ZnHgTe2 (P-4m2), biaxially strained by -3% in the (001) plane
functional: MS2
calculated direct gap Eg,dir: 0.217 eV

TaCu3S3Se (R3m), keeping the Cu3VS3Se lattice
functional: r2SCAN+rVV10
calculated direct gap Eg,dir: 2.387 eV

CuYOS (P4/nmm), keeping the YCuOSe lattice
functional: HSE06 hybrid DFT
calculated direct gap Eg,dir: 2.511 eV

IrKRb2O6 (Fm-3m)
functional: evGW0@PBEsol
calculated direct gap Eg,dir: 2.206 eV
median optical excitation energy: 3.784 eV

Al2CO (I-42d), ε_[100] = +1%, uniaxial
functional: HSE06 hybrid DFT
calculated direct gap Eg,dir: 3.265 eV

Zn2Cd2S3Se (P3m1)
functional: DFT (PBEsol)
calculated direct gap Eg,dir: 0.750 eV

V2LuYO8 (I-4)
functional: DD-RSH-CAM
calculated direct gap Eg,dir: 5.490 eV

Bi2Ca2Sr (P-3m1)
functional: HSE06 hybrid DFT
calculated direct gap Eg,dir: 1.413 eV

K3BrI2 (P-3m1)
functional: HSE12
calculated direct gap Eg,dir: 5.129 eV

SnZrBa2O6 (I4/m)
functional: HSE06 hybrid DFT
calculated direct gap Eg,dir: 5.989 eV
experiment: BaZr0.5Sn0.5O3 (alloy, Pm-3m): band gap 4.2 eV (UV-vis diffuse reflectance at room temperature)

GeSi5 (Imm2)
functional: HSE06 hybrid DFT
calculated direct gap Eg,dir: 1.612 eV

Al2AsSb (P3m1), biaxially strained by -0.5% in the (0001) plane
functional: HSE06 hybrid DFT
calculated direct gap Eg,dir: 1.007 eV

Zn2Hg2PbSe5 (I-4m2)
functional: HSEsol
calculated direct gap Eg,dir: 1.244 eV
mh* (harmonic average over directions): 0.779 m_e

SiGe (P4_322)
functional: HSE06 hybrid DFT
calculated direct gap Eg,dir: 0.989 eV

C (Fd-3m), biaxially strained by -1.5% in the (110) plane
functional: TASK
calculated direct gap Eg,dir: 5.554 eV
experiment: unstrained C (diamond, Fd-3m): smallest direct gap 7.3 eV (298 K)

PbCaBa2Se4 (P2/m), keeping the Ba2CaPbTe4 lattice
functional: RS-DDH
calculated direct gap Eg,dir: 3.093 eV